Computed values

DFT-PBE run on Ga2AlPAs2 (P3m1), biaxially strained by -1% in the (0001) plane finished: a = 3.965 Å, unit-cell edge length c = 9.844 Å, theoretical density = 4.303 g cm⁻³, nearest-neighbor distance averaged over all atoms = 2.421 Å, minimum first-shell distance around Ga = 2.415 Å, longest Ga bond length in the first coordination shell = 2.481 Å
DFT-PBE run on ordered Al0.75Ga0.25P (P-43m), biaxially strained by -0.8% in the (111) plane finished: a = 5.484 Å, theoretical density = 2.764 g cm⁻³, nearest-neighbor distance averaged over all atoms = 2.371 Å, minimum first-shell distance around P = 2.370 Å, longest P bond length in the first coordination shell = 2.389 Å, εzz (z normal to the (111) plane) = 0.465 %
DFT (r2SCAN) run on WTi3O8 (C2/m), biaxially strained by -1% in the (001) plane finished: a = 9.226 Å, length of lattice vector b = 5.888 Å, unit-cell edge length c = 4.717 Å, theoretical density = 5.904 g cm⁻³, nearest-neighbor distance averaged over all atoms = 1.964 Å, minimum first-shell distance around W = 1.963 Å
DFT-PBEsol run on HfZr2S6, freestanding sheet finished: a = 3.620 Å, length of lattice vector b = 18.80 Å, nearest-neighbor distance averaged over all atoms = 2.536 Å, thickness between the outermost atoms = 2.909 Å, minimum first-shell distance around Hf = 2.524 Å, longest Hf bond length in the first coordination shell = 2.531 Å
DFT (r2SCAN) run on Pt3PdGeSi3 (Pm), biaxially strained by +1% in the (010) plane finished: a = 5.717 Å, length of lattice vector b = 3.560 Å, unit-cell edge length c = 6.101 Å, theoretical density = 11.35 g cm⁻³, nearest-neighbor distance averaged over all atoms = 2.436 Å, minimum first-shell distance around Pd = 2.465 Å
DFT (r2SCAN) run on In3GaSbAs3 (Pmm2), biaxially strained by +2% in the (001) plane finished: a = 4.396 Å, length of lattice vector b = 4.422 Å, unit-cell edge length c = 12.00 Å, theoretical density = 5.415 g cm⁻³, nearest-neighbor distance averaged over all atoms = 2.636 Å, minimum first-shell distance around As = 2.557 Å
DFT-PBE run on Sc5Ga2N7 (R-3m), biaxially strained by +0.5% in the (0001) plane finished: a = 3.182 Å, unit-cell edge length c = 53.23 Å, theoretical density = 4.934 g cm⁻³, nearest-neighbor distance averaged over all atoms = 2.223 Å, minimum first-shell distance around N = 2.192 Å, longest N bond length in the first coordination shell = 2.257 Å
DFT-PBE run on Y3BAs4 (P3m1), under an applied pressure of 8 GPa finished: a = 4.567 Å, unit-cell edge length c = 11.16 Å, theoretical density = 4.754 g cm⁻³, nearest-neighbor distance averaged over all atoms = 2.492 Å, B-site bond length averaged over the 5 nearest neighbours = 2.710 Å
DFT-PBE run on ordered Ta0.75Nb0.25C (Cmmm), -2% axial strain in the [010] direction finished: a = 6.354 Å, length of lattice vector b = 8.770 Å, unit-cell edge length c = 3.180 Å, theoretical density = 12.81 g cm⁻³, nearest-neighbor distance averaged over all atoms = 2.191 Å, minimum first-shell distance around C = 2.185 Å
DFT-PBE run on GeS (germanium monosulfide), freestanding sheet, +1.5% uniaxial strain along the shortest lattice vector finished: a = 3.692 Å, nearest-neighbor distance averaged over all atoms = 2.417 Å, thickness between the outermost atoms = 2.549 Å, minimum first-shell distance around S = 2.417 Å, longest S bond length in the first coordination shell = 2.478 Å, lateral strain ε_lat (in-plane) = -2.139 %
DFT-PBEsol run on SnGe (R-3m) finished: a = 4.323 Å, unit-cell edge length c = 21.18 Å, theoretical density = 5.561 g cm⁻³, nearest-neighbor distance averaged over all atoms = 2.554 Å, minimum first-shell distance around Ge = 2.459 Å, longest Ge bond length in the first coordination shell = 2.648 Å
DFT-PBEsol run on h-tungsten trioxide (P6/mmm), +2% axial strain in the [1-100] direction finished: a = 7.511 Å, unit-cell edge length c = 3.805 Å, theoretical density = 6.289 g cm⁻³, nearest-neighbor distance averaged over all atoms = 1.910 Å, minimum first-shell distance around O = 1.901 Å, longest O bond length in the first coordination shell = 1.929 Å; vs experiment: unstrained WO3 (P21/c): density = 7.16 g/cm³ (specific gravity); unstrained WO3 (P6/mmm): a = 7.298, c = 3.899 Å (diffraction)
DFT-PBE run on LaBiAl2O6 (R32) finished: a = 5.419 Å, unit-cell edge length c = 13.15 Å, theoretical density = 7.414 g cm⁻³, nearest-neighbor distance averaged over all atoms = 2.030 Å
DFT-PBE run on Li2TaNbO6 (R3), biaxially strained by +1.5% in the (0001) plane finished: a = 5.265 Å, unit-cell edge length c = 13.84 Å, theoretical density = 5.753 g cm⁻³, nearest-neighbor distance averaged over all atoms = 1.953 Å, minimum first-shell distance around Nb = 1.906 Å, longest Nb bond length in the first coordination shell = 2.128 Å
DFT-PBEsol run on In2AlNP2 (P3m1) finished: a = 3.841 Å, unit-cell edge length c = 9.516 Å, theoretical density = 4.543 g cm⁻³, nearest-neighbor distance averaged over all atoms = 2.278 Å
DFT (r2SCAN) run on Ga3N2P (P3m1), biaxially strained by -1.2% in the (0001) plane finished: a = 3.359 Å, unit-cell edge length c = 16.97 Å, theoretical density = 5.371 g cm⁻³, nearest-neighbor distance averaged over all atoms = 2.024 Å, minimum first-shell distance around N = 1.944 Å, longest N bond length in the first coordination shell = 2.029 Å
DFT-PBEsol run on Y5Ni2Bi (I4/mcm), biaxially strained by +2.4% in the (001) plane finished: a = 7.781 Å, unit-cell edge length c = 12.94 Å, theoretical density = 6.534 g cm⁻³, nearest-neighbor distance averaged over all atoms = 2.906 Å, minimum first-shell distance around Ni = 2.827 Å, longest Ni bond length in the first coordination shell = 3.052 Å
DFT (LDA) run on PbCd3Se4 (Cm), biaxially strained by +2.4% in the (100) plane finished: a = 14.96 Å, length of lattice vector b = 4.441 Å, unit-cell edge length c = 7.147 Å, theoretical density = 6.343 g cm⁻³, nearest-neighbor distance averaged over all atoms = 2.650 Å, minimum first-shell distance around Cd = 2.591 Å
DFT-PBEsol run on GeSi5N8 (F-43m) finished: a = 7.818 Å, theoretical density = 4.519 g cm⁻³, nearest-neighbor distance averaged over all atoms = 1.834 Å
DFT-PBE run on TiTaAl4 (Imma) finished: a = 3.961 Å, length of lattice vector b = 3.962 Å, unit-cell edge length c = 24.55 Å, theoretical density = 5.804 g cm⁻³, nearest-neighbor distance averaged over all atoms = 2.727 Å
DFT-PBE run on RbPbI2Br (P4/mmm), under an applied pressure of 2 GPa finished: a = 6.193 Å, unit-cell edge length c = 5.777 Å, theoretical density = 4.695 g cm⁻³, nearest-neighbor distance averaged over all atoms = 3.241 Å, minimum first-shell distance around I = 3.096 Å, longest I bond length in the first coordination shell = 3.096 Å
DFT-PBE run on TaWMoN3 (P3m1), +1% biaxial strain in the (0001) plane finished: a = 2.936 Å, unit-cell edge length c = 8.574 Å, theoretical density = 13.04 g cm⁻³, nearest-neighbor distance averaged over all atoms = 2.202 Å, minimum first-shell distance around Mo = 2.229 Å, longest Mo bond length in the first coordination shell = 2.234 Å
DFT (LDA) run on wurtzite boron phosphide, under an applied pressure of 10 GPa finished: a = 3.106 Å, unit-cell edge length c = 5.157 Å, theoretical density = 3.222 g cm⁻³, nearest-neighbor distance averaged over all atoms = 1.908 Å, minimum first-shell distance around P = 1.908 Å, longest P bond length in the first coordination shell = 1.927 Å; vs experiment: BP (cubic, F-43m) at ambient pressure: density = 2.97 g/cm³ (theoretical density)
PBE+U run on Er2GdAl2 (Pnnm) finished: a = 8.198 Å, length of lattice vector b = 8.226 Å, unit-cell edge length c = 7.613 Å
rev-vdW-DF2 run on HfVS4 (P-3m1) finished: a = 3.451 Å, unit-cell edge length c = 11.37 Å, theoretical density = 5.062 g cm⁻³, nearest-neighbor distance averaged over all atoms = 2.458 Å, minimum first-shell distance around S = 2.406 Å, longest S bond length in the first coordination shell = 2.510 Å
DFT-PBEsol run on high quartz (silica) finished: a = 5.080 Å, unit-cell edge length c = 5.559 Å, theoretical density = 2.409 g cm⁻³, nearest-neighbor distance averaged over all atoms = 1.615 Å, minimum first-shell distance around O = 1.615 Å, longest O bond length in the first coordination shell = 1.615 Å; vs experiment: a = 5.01, c = 5.446 Å (β-quartz), density = 2.52 g/cm³ (α-quartz (high-temperature form))
DFT (r2SCAN) run on AuAg2CuIn12 (Pmm2), under an applied pressure of 1 GPa finished: a = 4.656 Å, length of lattice vector b = 5.948 Å, unit-cell edge length c = 13.88 Å, theoretical density = 8.011 g cm⁻³, nearest-neighbor distance averaged over all atoms = 2.772 Å, minimum first-shell distance around In = 2.642 Å
PBE+U run on Eu3Cu4Ga7 (C2/m) finished: a = 16.13 Å, length of lattice vector b = 4.285 Å, unit-cell edge length c = 9.890 Å, lattice angle β of the conventional cell = 127.4 degrees
PBE+U run on EuPd2Ga (Pnma) finished: a = 7.663 Å, length of lattice vector b = 7.138 Å, unit-cell edge length c = 5.922 Å
DFT-PBE run on Fe3Co2Ni (P4/mmm) finished: a = 2.873 Å, unit-cell edge length c = 8.430 Å, theoretical density = 8.209 g cm⁻³, nearest-neighbor distance averaged over all atoms = 2.465 Å
DFT-PBEsol run on AlBN2 (R3m) finished: a = 2.847 Å, unit-cell edge length c = 14.02 Å, theoretical density = 3.332 g cm⁻³, nearest-neighbor distance averaged over all atoms = 1.642 Å
DFT-PBEsol run on CdHg3Te4 (P-4m2) finished: a = 4.618 Å, unit-cell edge length c = 12.92 Å, theoretical density = 7.378 g cm⁻³, nearest-neighbor distance averaged over all atoms = 2.816 Å, minimum first-shell distance around Cd = 2.812 Å, longest Cd bond length in the first coordination shell = 2.812 Å